{"compound": "In₂LaN₃", "space_group": "P3̄m1, trigonal", "method": "DFT (PBEsol)", "G_VRH [GPa]": 63.51, "Young's modulus (Voigt–Reuss–Hill average) [GPa]": 167.2, "c11 [GPa]": 246.2, "c12 [GPa]": 110.6, "c13 [GPa]": 97.16}
{"compound": "HfTi3Si4", "space_group": "Pm", "system": "+1.5% biaxial strain in the (001) plane", "method": "TPSS", "density of states within about 0.2 eV of the Fermi energy [states/eV per atom]": 0.299}
{"compound": "W₅Mo₃N₈", "space_group": "P3̄m1, trigonal", "method": "PET-OMat-S (machine-learned potential)", "lowest optical phonon frequency at Γ (imaginary shown as negative) [cm⁻¹]": -67.92}
{"compound": "Nb₃TaN₄", "space_group": "R3̄m, rhombohedral", "system": "1.5 GPa", "method": "r2SCAN meta-GGA", "density of states within about 0.2 eV of the Fermi energy [states/eV per atom]": 0.435}
{"compound": "Ca₂TeO₅", "space_group": "C2/c, monoclinic", "system": "in the unit cell of Pb₂TeO₅", "method": "HSE06@PBE", "theoretical lowest direct bandgap [eV]": 3.829}
{"compound": "Ga₂FeCr", "space_group": "P4/mmm, tetragonal", "system": "+2.4% [110] uniaxial strain", "method": "optB86b-vdW", "density of states within about 0.4 eV of the Fermi energy [states/eV per atom]": 0.799, "highest spin magnetic moment among all atomic sites [Bohr magnetons]": 2.979}
{"compound": "Bi2BrICl4", "system": "sheet, +1.5% biaxial strain in its plane", "method": "DFT (PBEsol)", "remark": "doubtful", "VBM depth below vacuum [eV]": 7.31}
{"compound": "Mo₂W₃Ta", "space_group": "Amm2, orthorhombic", "method": "r2SCAN meta-GGA", "atomic volume [Å³ per atom]": 16.2}
{"compound": "Ge₇C", "space_group": "Pmn2₁, orthorhombic", "method": "PET-OMAD-S (machine-learned potential)", "atomic volume [Å³ per atom]": 19.7}
{"compound": "Ag₂NiPd", "space_group": "Pmmm, orthorhombic", "method": "DFT (PBE)", "unit cell dimension a [Å]": 2.800, "b-axis lattice constant [Å]": 3.938, "c-axis lattice parameter [Å]": 5.592, "ρ [g/cm3]": 10.26, "average nearest-neighbor distance [Å]": 2.744, "minimum first-shell coordination distance d_min of Ag [Å]": 2.705}
{"compound": "Se₅O", "space_group": "C2, monoclinic", "method": "PBE+rVV10L", "reciprocal of the direction-averaged inverse hole effective mass [m₀]": 0.451}
{"compound": "Cd2WMoO8", "space_group": "P2", "system": "+1.2% uniaxial strain along [001]", "method": "DFT (PBEsol)", "remark": "doubtful", "reciprocal of the direction-averaged inverse hole effective mass [m₀]": 1.072}
{"compound": "Sn₃Si₂GeO₁₂", "space_group": "P2, monoclinic", "system": "2.5 GPa", "method": "DFT (PBE)", "remark": "without LO-TO splitting", "highest-frequency Γ mode without LO–TO splitting [cm⁻¹]": 988}
{"compound": "Re₂W₂SSe₇", "space_group": "Pm, monoclinic", "system": "+2.4% [100] uniaxial strain", "method": "rVV10", "density of states within about 0.4 eV of the Fermi energy [states/eV per atom]": 0.389, "strain energy per atom [meV atom⁻¹]": 4.160, "uniaxial tensile stress (negative in compression) [GPa]": 2.712}
{"compound": "NbZrPb₂O₆", "space_group": "P4/mmm, tetragonal", "method": "DFT (PBEsol)", "atomic volume [Å³ per atom]": 13.7}
{"compound": "SnGe2", "space_group": "P3m1", "method": "DFT-LDA", "c33 [GPa]": 128.6, "c44 [GPa]": 36.72}
{"compound": "GaTi₆As", "space_group": "P6̄m2, hexagonal", "system": "(0001) biaxial strain, ε = +2%", "method": "RPBE", "density of states within about 0.2 eV of the Fermi energy [states/eV per atom]": 0.905}
{"compound": "WS₃", "space_group": "Pm3̄m, cubic", "system": "(111) biaxial strain, ε = -2.4%", "method": "optB88-vdW", "remark": "doubtful", "lowest optical phonon frequency at Γ (imaginary shown as negative) [cm⁻¹]": -34.60}
{"compound": "hcp Hf", "method": "DFT (PBEsol)", "remark": "without LO-TO splitting", "highest-frequency Γ mode without LO–TO splitting [cm⁻¹]": 106}
{"compound": "rocksalt SrSe", "method": "PET-MAD-S 1.6+D3(BJ) (machine-learned potential)", "atomic volume [Å³ per atom]": 30.3, "observed": "volume 30.23 Å³/atom (diffraction)"}
{"compound": "Ti₂CN", "space_group": "R3̄m, rhombohedral", "method": "r2SCAN meta-GGA", "atomic volume [Å³ per atom]": 9.8}
{"compound": "SnInCu₆", "space_group": "Pmm2, orthorhombic", "method": "DFT (PBE)", "atomic volume [Å³ per atom]": 15.6}
{"compound": "Ge₃Si₂C", "space_group": "P3m1, trigonal", "method": "DFT (PBE)", "density of states within about 0.2 eV of the Fermi energy [states/eV per atom]": 0.081}
{"compound": "rocksalt AgF", "space_group": "Fm3̄m, cubic", "method": "DFT (PBE)", "atomic volume [Å³ per atom]": 15.8, "observed": "volume 14.89 Å³/atom (diffraction)"}